Calculated properties

Formula; Symmetry; Method; Computed bandgap [eV]; experiment
ZrPb2; P6222; DFT (r2SCAN); 0.00; -
Mg₂PN₃; Cmc2₁; DD-RSH-CAM; 6.02; band gap 5.0 eV (powder, diffuse reflectance)
NaCu2VSe4; Ama2; hybrid DFT (HSE06); 1.50; -
Mo₂TaSi₆; I4/mmm; DFT (r2SCAN); 0.00; -
MgAl2Te4; P-42m; hybrid DFT (HSE06); 2.34; -
Ni₃Sc₂As; P6₃/mmc; DFT (r2SCAN); 0.00; -
ordered Cs₀.₅Rb₀.₅AuI₃; Cm; HSEsol; 1.26; -
2H-WTe2; P63/mmc; hybrid DFT (HSE06); 1.24; WTe2 (1T' monolayer, Pmn21): band gap 0.06 eV (monolayer, film, ARPES)
PbAg₂BaS₄; I222; hybrid DFT (HSE06); 0.60; -
BeP₂O₆; C2; GW (G₀W₀@r²SCAN); 9.97; -
In₂CdZr₄; Cmmm; DFT (r2SCAN); 0.00; -
BaLiI₂Br; Cmcm; DFT (r2SCAN); 3.73; -
MnBaO₄; I4₁/a; r²SCAN+U; 0.00; -
NaSr2NI2; P-3m1; hybrid DFT (HSE06); 2.66; -
NbI₂Br₂; P1̄; hybrid DFT (HSE06); 1.47; -
SrGeF6; R-3m; hybrid DFT (HSE06); 8.33; -